First-principles data

Sm3NiSi2 (Pnma, no. 62) was studied in PBEsol (remark: 4f moments left out), where its magnetic moment per atom equals 0.00 μ_B/atom.
Sr2La2Cr3SbO12 (C2/m, no. 12) was studied in r²SCAN (remark: the magnetic order is undecided), where its magnetic moment per atom equals 0.15 μ_B/atom.
LiDyW2O8 (P2/c, no. 13) was studied in HSE06 (remark: 4f moments left out), where its magnetic moment per atom equals 0.00 μ_B/atom.
BeTe (F-43m) was studied in r²SCANh, where its magnetic moment per atom equals 0.00 μ_B/atom.
Within r²SCAN, 6H-perovskite Ba3TmRu2O9 (remark: 4f moments left out) is found to have a magnetic moment per atom of 0.00 μ_B/atom.
Ba2LaCu2NbO8 (Ima2, no. 46) was studied in r²SCAN+U, where its magnetic moment per atom equals 0.00 μ_B/atom.
Ca2CuFeO3Se (P4/nmm, no. 129) was studied in r²SCAN, where its magnetic moment per atom equals 0.00 μ_B/atom.
Within r²SCAN+rVV10, GaSiS3 (P-31m, no. 162) is found to have a magnetic moment per atom of 0.00 μ_B/atom.
Within r²SCAN, CdInPSe (R3m, no. 160) is found to have a magnetic moment per atom of 0.00 μ_B/atom.
Within r²SCAN, Fe3Si (I-42m, no. 121) is found to have a magnetic moment per atom of 1.78 μ_B/atom. In experiments on Fe3Si (Fm-3m), the saturation moment per atom is 1.2 μB (saturation magnetization).
ScPtP (Pnma, no. 62) was studied in r²SCAN, where its magnetic moment per atom equals 0.00 μ_B/atom.
Within HSE06, CdZr2O5 (Cmcm, no. 63) is found to have a magnetic moment per atom of 0.00 μ_B/atom.
Within rev-vdW-DF2, BaIrIn4 (Pmma) is found to have a magnetic moment per atom of 0.00 μ_B/atom.
Within r²SCAN, Ca2AuZn2P3 (P63/mmc) is found to have a magnetic moment per atom of 0.00 μ_B/atom.
GdTa4O12 (Pm, no. 6) was studied in r²SCAN (remark: the magnetic order is undecided), where its magnetic moment per atom equals 0.47 μ_B/atom.
Within r²SCAN, AlB2-type NbB2 (P6/mmm) is found to have a magnetic moment per atom of 0.00 μ_B/atom.
Within r²SCAN, GaAl2As3 (Cc, no. 9) is found to have a magnetic moment per atom of 0.00 μ_B/atom.
Ba2NdSbO6 (R-3, no. 148) was studied in HSE06 (remark: 4f moments left out), where its magnetic moment per atom equals 0.00 μ_B/atom.
Within r²SCAN+rVV10, Mg3TeSe2 (Cc, no. 9) is found to have a magnetic moment per atom of 0.00 μ_B/atom.
YAgCr2O8 (I-4m2) was studied in r²SCAN, where its magnetic moment per atom equals 0.00 μ_B/atom.
coloradoite (HgTe) was studied in r²SCAN, where its magnetic moment per atom equals 0.00 μ_B/atom.
SrGa2B2O7 (Cmcm, no. 63) was studied in r²SCAN, where its magnetic moment per atom equals 0.00 μ_B/atom.
Within r²SCAN, Ir2TiAl (I4/mmm, no. 139) (remark: the magnetic order is undecided) is found to have a magnetic moment per atom of 0.20 μ_B/atom.
Within r²SCAN+U, Li2Ti3O6 (Fdd2, no. 43) is found to have a magnetic moment per atom of 0.18 μ_B/atom.
BaRhIn4 (Pmma, no. 51) was studied in r²SCAN, where its magnetic moment per atom equals 0.00 μ_B/atom.
TiOS (P213) was studied in r²SCAN, where its magnetic moment per atom equals 0.00 μ_B/atom.
Within r²SCAN, ScZr2Sb (I-4) (remark: the magnetic order is undecided) is found to have a magnetic moment per atom of 0.14 μ_B/atom.
K2Ta3Cl9 (C2/m, no. 12) was studied in r²SCAN, where its magnetic moment per atom equals 0.00 μ_B/atom.
Within r²SCAN, GdAg2In (Fm-3m, no. 225) is found to have a magnetic moment per atom of 0.00 μ_B/atom.
Mg2V4O9 (P-1) was studied in r²SCAN+U, where its magnetic moment per atom equals 0.40 μ_B/atom.
Ti2AlGe3 (Amm2, no. 38) was studied in r²SCAN+rVV10, where its magnetic moment per atom equals 0.00 μ_B/atom.
KWSbO6 (Ima2, no. 46) was studied in r²SCAN+rVV10, where its magnetic moment per atom equals 0.00 μ_B/atom.